Calculated properties

LiC (space group Immm), Ca substituting for Li, 1 in 16
functional: PET-OMAD-S+D3(BJ) (machine-learned potential)
substitutional energy: -0.58 eV

Ga2AlN3 (space group P3m1), (11-20) surface, 6.3 Å film
functional: SevenNet-0+D3(BJ) (machine-learned potential)
surface energy: 2.20 J/m^2

intermetallic Sr3CaMg8 (space group P3m1)
functional: PET-MAD-S 1.6 (machine-learned potential)
isotropic shear modulus μ (Hill approximation): 16.83 GPa
VRH Young's modulus: 41.28 GPa
largest normal-mode wavenumber at the simulation cell's Brillouin-zone center: 238.6 1/cm
enthalpy of mixing ΔH_mix from the P63/mmc end members SrMg2 and CaMg2: 2.148 meV per atom
VRH Poisson's ratio: 0.226
longitudinal acoustic velocity (polycrystalline average): 4.648 km s⁻¹

yttrium nickel carbide YNiC2 (space group Amm2), platinum-on-nickel substitution, 1/8 substitution
functional: r2SCAN meta-GGA
mean density of states in a window of roughly ±0.4 eV centred on EF: 0.285 states/eV per atom

B20 FeSi, (001) surface, t_film = 8.8 Å
functional: r2SCAN meta-GGA
remark: doubtful
WF: 4.60 eV

Cd3ZnS2Se2 (space group Cm), (010) surface, t_film = 8.4 Å
functional: DFT (PBE)
conduction band minimum below the vacuum level: 4.26 eV

cobalt platinum nickel silicide CoPt2NiSi4 (space group Pm)
functional: LAK
mean density of states in a window of roughly ±0.4 eV centred on EF: 0.247 states/eV per atom

W4Te3S5, freestanding sheet
functional: r2SCAN meta-GGA
remark: doubtful
WF: 5.20 eV

copper chromium oxide CuCrO2 (space group C2/m), neutral oxygen vacancy, supercell of 32 atoms
functional: rSCAN
computed widest DOS gap near the Fermi level EF: 1.257 eV
computed highest occupied to lowest unoccupied eigenvalue gap: 1.257 eV
observed: undoped CuCrO2 (R-3m): band gap 3.2 eV

BaSr2CdFe2O6 (space group Cm)
functional: r2SCAN meta-GGA
mean density of states in a window of roughly ±0.4 eV centred on EF: 0.154 states/eV per atom
spin polarization near the Fermi level: -16.84 %
maximum atom-resolved spin moment: 3.501 μB

NbSeBr (space group F-43m), (001) surface, t_film = 15.5 Å
functional: DFT (PBE)
WF: 4.43 eV

Cs2O6BrCl (space group Cm), (010) surface, t_film = 12.8 Å
functional: DFT (PBEsol)
average nearest-neighbor distance: 1.896 Å
distance between the top and bottom atomic planes of the slab: 11.86 Å
smallest interatomic separation: 1.492 Å

Sr2Ca2SiGe (space group Pmn2_1), scandium-on-calcium substitution (next to 1 Ge and 3 Si), 1/8 substitution
functional: DFT (PBEsol)
substitutional energy: 0.30 eV

WS2, sheet
functional: DFT (PBE)
conduction band minimum below the vacuum level: 3.73 eV

Cr5P4I4 (space group P3m1), tellurium-on-iodine substitution (3-fold site), 1/8 substitution
functional: DFT-LDA
mean density of states in a window of roughly ±0.4 eV centred on EF: 0.366 states/eV per atom
spin polarization near the Fermi level: 38.38 %
net μ_spin per cell: 24.81 μB
maximum atom-resolved spin moment: 3.014 μB

cadmium zinc telluride CdZn5Te6 (space group P1), neutral tellurium vacancy (site 3 of 6), supercell of 24 atoms
functional: HSE06@PBE
computed widest DOS gap near the Fermi level EF: 1.867 eV
computed highest occupied to lowest unoccupied eigenvalue gap: 1.867 eV

FeAl (space group Pm-3m), (110) surface, 6.0 Å film
functional: DFT (PBE)
remark: doubtful: it includes the strain energy of another functional's geometry
surface energy: 2.06 J/m^2

Na5ReO6 (space group C2/m), neutral O vacancy (site 1 of 2), 36-atom cell, from the pure elements
functional: MACE-MPA-0+D3(BJ) (machine-learned potential)
ΔEf: 3.88 eV

Pb3Sn2GeP6 (space group P31m)
functional: r2SCAN meta-GGA
remark: doubtful: it includes the strain energy of another functional's geometry
enthalpy of mixing ΔH_mix from the P3m1 end members PbSnP2 and PbGeP2: -3.975 meV per atom

wurtzite ZnO, (10-10) surface, t_film = 8.4 Å
functional: DFT-LDA
conduction band minimum below the vacuum level: 4.93 eV
observed: electron affinity 4.6 eV ((10-10) face)

pyrite-type ZnSe2 (space group Pa-3), (110) surface, 8.8 Å film
functional: PBE+D3(BJ)
remark: doubtful: it includes the strain energy of another functional's geometry
surface energy: 0.59 J/m^2

Hf2Zr2CN3 (space group R3m)
functional: DFT (PBEsol)
remark: doubtful: it includes the strain energy of another functional's geometry
heat of formation: -1.74 eV atom⁻¹

CaF2-type CoSi2, germanium-on-silicon substitution, 1/16 substitution
functional: DFT (PBEsol)
mean density of states in a window of roughly ±0.4 eV centred on EF: 0.350 states/eV per atom

magnesium platinum silicide Mg2PtSi (space group P6_3/mmc), (10-10) surface, t_film = 3.7 Å
functional: DFT-LDA
mean density of states in a window of roughly ±0.2 eV centred on EF: 0.428 states/eV per atom